First-principles data

| Compound | Space group | Case | measured | Method | Remark | Result |
|---|---|---|---|---|---|---|
| ScAlCTe | #160 | neutral Sc vacancy, supercell of 28 atoms | - | r2SCANh | - | computed width of the largest electronic gap close to E<sub>F</sub> 1.352 eV; computed energy of the lowest unoccupied state relative to the highest occupied state 1.352 eV; total spin magnetic moment of the cell 3 Bohr magnetons; largest on-site spin moment 0.329 Bohr magnetons |
| TiNbMo2 | Imm2 | (010) surface, 4.4 Å film | - | r2SCAN+rVV10 | - | average DOS within approximately ±0.2 eV of the Fermi level 1.220 states/eV per atom |
| magnesium germanium nitride(11-20) | #156 | 9.6 Å thin film | - | DFT (r2SCAN) | - | E<sub>vac</sub> − E<sub>CBM</sub> 3.78 eV |
| Ge<sub>2</sub>Al<sub>2</sub>S<sub>5</sub> | #164 | two-dimensional (2D) nanosheet, 1 monolayer | - | MS2 | - | VBM depth below vacuum 5.51 eV |
| VO2(B) | C2/m | (001) surface, 12.3 Å film | - | DFT (r2SCAN) | doubtful: it includes the strain energy of another functional's geometry | γ<sub>surf</sub> 0.63 J m⁻² |
| MoReSe<sub>4</sub> | #8 | - | - | rev-vdW-DF2 | - | heat of formation -0.40 eV/atom |
| wurtzite CdTe | P63mc | (10-10) surface, 8.1 Å film | CdTe (F-43m): electron affinity = 4.28 eV | DFT-PBEsol | - | E<sub>vac</sub> − E<sub>CBM</sub> 4.00 eV |
| A15 Nb<sub>3</sub>Pb | - | neutral Pb vacancy, supercell of 32 atoms | - | DFT-PBEsol | - | average DOS within approximately ±0.4 eV of the Fermi level 1.203 states/eV per atom |
| PAsO<sub>4</sub> | #62 | two-dimensional (2D) nanosheet, 2-layer | - | HSE06@PBE | - | computed direct band gap 6.131 eV |
| NaTaN<sub>2</sub>(11-20) | #166 | 9.3 Å thin film | - | HSE06@PBE | - | E<sub>vac</sub> − E<sub>CBM</sub> 1.91 eV |
| Mn2PAs | Pmc21 | - | - | AM05 | - | total magnetic moment per atom 0.74 Bohr magnetons per atom |
| CuAl | P4/mmm | (110) surface, 8.2 Å film | - | DFT-PBE | - | average DOS within approximately ±0.2 eV of the Fermi level 0.382 states/eV per atom |